* ordered Si0.5Sn0.25Ge0.25 (No. 25): r2SCAN+rVV10 theoretical maximum gap around the Fermi energy 0.386 eV, theoretical HOMO-LUMO gap 0.386 eV
* KRbAu2 (Fm-3m): hybrid DFT (HSE06) theoretical band gap 0.22 eV
* TiPtSe2Te2 (No. 6), S(Se) defect (next to 1 Pt and 2 Ti), 1 in 8: r2SCAN+D3(BJ) lattice parameter a 6.209 Å, length of lattice vector b 3.730 Å, lattice constant c 6.244 Å, average distance from the impurity site to the 3 nearest atoms 2.424 Å, atomic volume change ΔΩ/Ω_0 -0.749 %
* In2AlPSb2 (11-20) (No. 156), 8.7 Å film: DFT-PBEsol average nearest-neighbour interatomic distance 2.598 Å, distance between the top and bottom atomic planes of the slab 7.682 Å, separation of the closest pair of atoms 2.367 Å
* Hf3SSe5 (Cm), sheet, 2 layers: r2SCAN+D3(BJ) cleaving energy 0.35 J/m2
* α-AlF3 (R-3c), Co substituting for Al, 1 in 8: DFT (LDA) net spin magnetization integrated over the cell 4 μ_B, largest atomic spin magnetic moment 3.168 μ_B
* Hg2ZnTe3 (No. 5), Al(Hg) defect, 1 in 8: DFT (r2SCAN) average distance from the impurity site to the 2 nearest atoms 2.664 Å, atomic volume change ΔΩ/Ω_0 -0.625 %
* ordered In1.5Ga0.5Se2.5S0.5 (No. 1): DFT (LDA) average volume per atom 23.4 Å³/atom
* 2H-WSSe (P63mc), sheet, 2 layers: hybrid DFT (HSE06) theoretical band gap 1.57 eV [expt.: WSSe (P3m1): optical gap 1.84 eV (film, 1 layer, photoluminescence band centre)]
* GaTe, neutral V(Ga) defect in a sheet, 36-atom cell: DFT-PBEsol separation of the outermost nuclei along the surface normal 5.152 Å, average outward breathing displacement of the defect's nearest neighbours -0.652 Å, greatest distance moved by any host atom 1.628 Å
* SnGeTe3Se, sheet: DFT (r2SCAN) workfunction 5.29 eV
* HfSnO4 (No. 88): DFT (r2SCAN) formation enthalpy -2.75 eV atom⁻¹
* CoZn (10-10) (No. 191), 11.3 Å film: DFT-PBE magnetization M 0.68 μB/atom
* CsCrAs2Te7 (No. 5): DFT-PBE average volume per atom 42.0 Å³/atom
* WAlN2 (11-20) (No. 156), 4.5 Å film: DFT-PBEsol surface energy γ 1.78 J/m2
* GeSi2C2Sn (P3m1), (11-20) surface, 7.0 Å film: PET-OMAD-S (machine-learned potential) surface energy γ 1.07 J/m2